Simulation summary

hausmannite (Mn3O4) | BEEF-vdW | K0 111 GPa [lab value: bulk modulus 134 GPa (tetragonal spinel, powder, high-pressure XRD)]
Be4Si2O7(OH)2 (Cmc21) | optB88-vdW | K0 74 GPa [lab value: bulk modulus 72 GPa (bertrandite, high-pressure X-ray diffraction)]
spinel CdCr2Se4 | r2SCAN+D4 | K0 76 GPa [lab value: bulk modulus 81 GPa (powder, 300 K, synchrotron XRD in helium)]
cubic AgBiCl6Cs2 | B3LYP | K0 21 GPa
jamesonite FePb4S14Sb6 | BLYP (remark: it relaxed far from the starting structure) | K0 10 GPa
Bi2MnTe4 (No. 166) | HSE06+D3 (remark: D3 may have made this false) | K0 46 GPa
rock salt ClLi | rVV10 | K0 36 GPa [lab value: bulk modulus 29.8 GPa]
ClCrO (No. 59) | optB88-vdW | K0 46 GPa [lab value: bulk modulus 29 GPa (orthorhombic FeOCl-type layered ambient phase, single crystal, single-crystal x-ray diffraction in diamond anvil cell)]
pyrite-type NiS2 (Pa-3) | PBE+D3 (remark: D3 may have made this false) | K0 109 GPa [lab value: bulk modulus 109 GPa (vaesite, isothermal, linear P-V fit to 4 GPa, static compression)]
fcc Ca | r2SCAN | K0 18 GPa [lab value: bulk modulus 17.2 GPa (fcc, 298 K, annealed)]
galena (PbS) | PBEsol | K0 60 GPa [lab value: bulk modulus 52.8 GPa]
CoSb3 (No. 204) | vdW-DF3-opt2 | K0 89 GPa [lab value: bulk modulus 93 GPa (skutterudite)]
rock salt PbTe | HSE06 | K0 42 GPa [lab value: bulk modulus 41 GPa (cubic, 293 K, polycrystal average from single-crystal data)]
CSnTi2 MAX phase | PET-MAD, Reuss's bound at 300 K, on a structure that the potential relaxed and DFT didn't | K0 113 GPa [lab value: bulk modulus 152 GPa (211 MAX phase, hexagonal, powder, 300 K, high-pressure synchrotron XRD in DAC)]
delafossite CrO2Pd | B3LYP, Reuss's bound, as under hydrostatic pressure | K0 168 GPa
Ca3Cr2O12Si3 (No. 230) | r2SCAN+D4 | K0 164 GPa [lab value: bulk modulus 162 GPa (uvarovite, adiabatic)]
NbN (Fm-3m) | MS2 | K0 331 GPa [lab value: bulk modulus 348 GPa]
Fe5O12Tb3 (No. 230) | PBEsol | K0 163 GPa
colquiriite-type AlF6LiSr | BEEF-vdW | K0 58 GPa
layered CoLiO2 | r2SCAN+rVV10 | K0 169 GPa [lab value: bulk modulus 149 GPa (powder, high-pressure X-ray diffraction)]
cubic AsB | MS2 | K0 150 GPa [lab value: bulk modulus 148 GPa (cubic)]
LiN3 (No. 12) | optB88-vdW | K0 39 GPa [lab value: bulk modulus 19.1 GPa (equation of state)]
alpha-quartz-type GaAsO4 (P3121) | LAK | K0 39 GPa
kagome metal Bi5CsTi3 | rVV10, Reuss's bound, as under hydrostatic pressure | K0 25 GPa